First-principles data

tetragonal FeGe₂ (iron germanide) (space group I4/mcm), j: 0.41, double counting: fixed, bands: pbesol, kelvin: 600
functional: PBEsol+DMFT at 600 K with J = 0.41 eV and a fixed double counting, paramagnetic
paramagnet's gap by DMFT: 0.0 eV
mass enhancement by DMFT: 1.76
electronic heat capacity coefficient γ by DMFT, per formula unit: 21.9 mJ/(mol K²)
paramagnet's largest lasting local moment along one axis by DMFT: 0.56 μB
largest instantaneous local moment along one axis by DMFT: 1.65 μB
observed: FeGe2 (I4/mcm): band gap 0 eV (metallic, no gap)

hexagonal Mn₂AlC (manganese aluminum carbide) (space group P6₃/mmc), double counting: fixed, bands: pbesol, kelvin: 600
functional: PBEsol+DMFT at 600 K with a fixed double counting, paramagnetic
paramagnet's gap by DMFT: 0.0 eV
mass enhancement by DMFT: 3.90
electronic heat capacity coefficient γ by DMFT, per formula unit: 104.4 mJ/(mol K²)
paramagnet's largest lasting local moment along one axis by DMFT: 1.50 μB
largest instantaneous local moment along one axis by DMFT: 2.39 μB